TlMgF₃ (thallium magnesium trifluoride) (R-3m) was studied in hybrid DFT (HSE06), where its calculated band gap equals 5.84 eV. BaSr₂BiI₃ (P4/mmm) was studied in hybrid DFT (HSE06), where its calculated band gap equals 1.39 eV. Within DFT (r2SCAN), TlZr₃Te₂ (P4/mmm) is found to have a calculated band gap of 0.00 eV. Within hybrid DFT (HSE06), CdTa₂F₁₂ (P-1) is found to have a calculated band gap of 8.21 eV. Experiment gives CuAlTe2 (I-42d) a band gap of 2.06 eV. Within hybrid DFT (HSE06), chalcopyrite copper aluminium ditelluride is found to have a calculated band gap of 2.20 eV. Within hybrid DFT (HSE06), NaBiTiO₄ (Pca2₁) is found to have a calculated band gap of 3.87 eV. thenardite-type cadmium orthosilicate was studied in an optimally tuned hybrid with spin-orbit coupling, where its calculated band gap equals 4.25 eV. Ag₈MnGa₇O₈S₈ (P1) was studied in r2SCANh, where its calculated band gap equals 0.79 eV.